Calculated properties

LuGa2AlO6 (space group Cm), at 3 GPa by PET-OMat-S+D3(BJ) (machine-learned potential) => V/N 11.5 Å³ per atom
Y2PdInGe4 (space group P4/mmm) by PBEsol => V/N 19.2 Å³ per atom
simple cubic germanium by PET-OMAD-S (machine-learned potential) => V/N 18.9 Å³ per atom [experiment: Ge (Fd-3m): volume 22.64 Å³/atom (298 K, diffraction)]
Al1 As4 Ga1 In4 Sb2 (space group P3m1), -2.4% [1-100] uniaxial strain by r2SCAN => V/N 28.4 Å³ per atom
Br6 Cd1 Ni2, freestanding sheet, uniaxially strained in-plane by -1%, normal to a shortest lattice vector by PBEsol => net magnetic moment μ 0.44 μB per atom
Co2 Fe1 Mn1 Ni4 (space group Pmm2) by PBE => unit cell dimension a 3.574 Å, unit cell dimension b 4.997 Å, lattice parameter c 5.026 Å, theoretical density 8.573 g/cm3, average nearest-neighbour interatomic distance 2.485 Å, shortest Co–neighbor distance in the first coordination shell 2.469 Å
Al1 B4 N5 (space group R3m) by r2SCAN => m$_{e}$* 0.48 m0
ordered W$_{0.75}$Mo$_{0.25}$Se$_{1.5}$Te$_{0.5}$ (space group Pm), (001) biaxial strain, ε = -0.8% by SevenNet-l3i5+D3(BJ) (machine-learned potential) => V/N 21.0 Å³ per atom
RuMoGeSi3 (space group P4mm) by PET-OMat-S (machine-learned potential) => lowest zone-center optical phonon frequency (negative if imaginary) 116.6 1/cm
Al1 As1 N1 Sb1 (space group P3m1) by PBEsol (remark: doubtful) => density of states N(E) averaged over approximately E$_{F}$ ± 0.2 eV 0.119 states/eV per atom
B1 Ga1 In1 Sb3 (space group Cm), +2% [010] uniaxial strain by PBE => density of states N(E) averaged over approximately E$_{F}$ ± 0.4 eV 0.112 states/eV per atom, energy relative to the unstrained structure 2.541 meV atom⁻¹, uniaxial stress (+ tensile, − compressive) 1.470 GPa
manganese distannide (MnSn$_{2}$) (space group I4/mcm) by PET-OMat-S (machine-learned potential) => V/N 19.4 Å³ per atom [experiment: volume 20.13 Å³/atom (diffraction)]
Al1 Rh4 Sb1 Zr2 (space group R-3m) by PBEsol => formation energy from the elements -0.83 eV per atom
Gd3 Ge4 Sn1 (space group P-62c) by PBE+U => maximum site-projected spin moment 6.930 μ_B
Ba1 Na2 O4 Sn1 (space group P-6m2) by MACE-MPA-0 (machine-learned potential) (remark: without LO-TO splitting) => highest phonon wavenumber at q = 0 (without LO–TO splitting) 636 1/cm
La2 O6 Sc1 Ti1 (space group P4/mmm), pressure: 1.5 GPa by PBE (remark: doubtful) => maximum site-projected spin moment 0.255 μ_B
Au1 Cu2 Pd1 Sn2 (space group Cmmm) by PBE => E − E(I4mm ordering) 2.467 meV atom⁻¹
ordered GaP$_{0.625}$As$_{0.375}$ (space group Pm), (100) biaxial strain, ε = +0.5% by PET-OMat-S (machine-learned potential) => energy relative to the unstrained structure 0.539 meV atom⁻¹, avg. in-plane stress (+ = tension) 0.761 GPa
Cd3Mg3S5Se (space group P3m1) by r2SCAN => theoretical energy gap 2.23 eV
Hf3 N4 Nb1 (space group Cmmm) by PBEsol => V/N 11.2 Å³ per atom
Mg1 Pb1 S2 (space group R3m) by r2SCAN+rVV10 => m$_{h}$* (harmonic average over directions) 0.707 m0
H1 Na1 O4 Te1 (space group P2$_{1}$/c) by MACE-MPA-0+D3(BJ) (machine-learned potential) (remark: without LO-TO splitting) => highest phonon wavenumber at q = 0 (without LO–TO splitting) 2595 1/cm
ordered InSe$_{0.75}$S$_{0.25}$ (space group Cm) by LDA => m$_{e}$* 0.07 m0
silicon(IV) oxide (SiO$_{2}$) (space group Cc), pressure: 2 GPa by HSE06@PBE => theoretical minimum vertical band gap 7.652 eV [experiment: SiO2 (P42/mnm) at ambient pressure: optical gap 8.75 eV (single crystal, 290 K, optical absorption threshold)]